Computed values

Li10BaMg2 [Fmmm]
functional: r²SCAN
modulus of rigidity: 7 GPa
E-modulus: 17 GPa

ottemannite Sn2S3
functional: r2SCAN+rVV10
modulus of rigidity: 19 GPa
E-modulus: 48 GPa

Sc2ZnGe2 [P4/mbm]
functional: r²SCAN
modulus of rigidity: 60 GPa
E-modulus: 150 GPa

HfZrFe4 [F-43m]
functional: r²SCAN
modulus of rigidity: 91 GPa
E-modulus: 225 GPa

Zr3Co4Ge2Si2 [Immm]
functional: GGA-PBEsol
modulus of rigidity: 107 GPa
E-modulus: 269 GPa

Zn3Al24O40 [Cm]
functional: r²SCAN
modulus of rigidity: 102 GPa
E-modulus: 263 GPa

khatyrkite (CuAl2)
functional: r²SCAN
modulus of rigidity: 44 GPa
E-modulus: 116 GPa
measured: shear modulus 41.4 GPa (4.2 K, ultrasonic pulse-echo), Young's modulus 105 GPa (body-centred tetragonal)

Ca3CdO4 [Pmmn]
functional: r2SCAN+rVV10
modulus of rigidity: 31 GPa
E-modulus: 85 GPa